First-principles data

Task: estimate the r2SCAN meta-GGA result for PdPtSn4 in P4/mmm.
Answer: volume per atom 22.6 Å^3/atom

Q: What does r2SCAN+rVV10 give for tetragonal U2BaRb2S7 in I4/mmm?
A: The volume per atom is 30.0 Å^3/atom.

Q: What does r2SCAN+rVV10 give for (C6H10N2)Cl2 in P-1?
A: The volume per atom is 9.6 Å^3/atom.
Experimentally, it has a volume of 9.82 Å³/atom (100 K, diffraction).

Q: What does r2SCAN+rVV10 give for orthorhombic Bi3Sn2In2 in Cmmm?
A: The volume per atom is 29.6 Å^3/atom.

Task: estimate the r2SCAN meta-GGA result for trigonal CdHgKF6 in P312.
Answer: volume per atom 18.2 Å^3/atom

Q: What does r2SCAN meta-GGA give for orthorhombic Al3RhMg in Pnma?
A: The volume per atom is 17.0 Å^3/atom.

Q: What does r2SCAN meta-GGA give for tetragonal Al4Au3MgBa2 in P-4m2?
A: The volume per atom is 23.4 Å^3/atom.

Task: estimate the r2SCAN+rVV10 result for triclinic C20H17N3O3 in P1.
Answer: volume per atom 9.4 Å^3/atom
As measured, it has a volume of 10.45 Å³/atom (293 K, diffraction).

Q: What does r2SCAN meta-GGA give for K5Tl(CO3)Se3 in P-1?
A: The volume per atom is 24.1 Å^3/atom.
In experiments on K5Tl(CO3)Se3 (P-1), the volume is 23.50 Å³/atom (100 K, diffraction).

Task: estimate the r2SCAN meta-GGA result for cubic Cu6LuO8Br in Fm-3m.
Answer: volume per atom 12.0 Å^3/atom

Q: What does r2SCAN+rVV10 give for Nd2Sm2NICl4 in C2/m?
A: The volume per atom is 26.3 Å^3/atom.

Task: estimate the r2SCAN+rVV10 result for monoclinic GeF2 in C2/c.
Answer: volume per atom 15.3 Å^3/atom
Experimentally, GeF2 (P212121) has a volume of 16.73 Å³/atom (diffraction).

Task: estimate the r2SCAN meta-GGA result for Sr3P6O6N8 in P-3.
Answer: volume per atom 12.1 Å^3/atom
In the lab, it shows a volume of 12.08 Å³/atom (293 K, diffraction).

Task: estimate the r2SCAN meta-GGA result for TiNi4As2 in P42/mnm.
Answer: volume per atom 12.7 Å^3/atom

Q: What does r2SCAN meta-GGA give for hexagonal SnTi4C2Sb in P-6m2?
A: The volume per atom is 14.9 Å^3/atom.

Task: estimate the r2SCAN meta-GGA result for monoclinic Al8GaRh2 in C2/m.
Answer: volume per atom 15.4 Å^3/atom

Q: What does r2SCAN meta-GGA give for monoclinic W3NbTa6 in P21/m?
A: The volume per atom is 17.3 Å^3/atom.

Task: estimate the r2SCAN meta-GGA result for hexagonal Sc15Si9C in P63mc.
Answer: volume per atom 19.0 Å^3/atom

Task: estimate the r2SCAN meta-GGA result for monoclinic Mo2EuLiO8 in P2/c.
Answer: volume per atom 12.5 Å^3/atom

Task: estimate the r2SCAN meta-GGA result for trigonal NiRbIO6 in P312.
Answer: volume per atom 15.3 Å^3/atom

Task: estimate the r2SCAN+U result for triclinic Cu2CrTi3P6O24 in P1.
Answer: volume per atom 12.2 Å^3/atom

Task: estimate the r2SCAN+U result for triclinic V3LiO3F7 in P1.
Answer: volume per atom 12.0 Å^3/atom

Q: What does r2SCAN meta-GGA give for orthorhombic PtMo12Si3 in Pmmm?
A: The volume per atom is 14.8 Å^3/atom.

Task: estimate the r2SCAN meta-GGA result for orthorhombic Ni4Mg9La11 in Cmmm.
Answer: volume per atom 27.9 Å^3/atom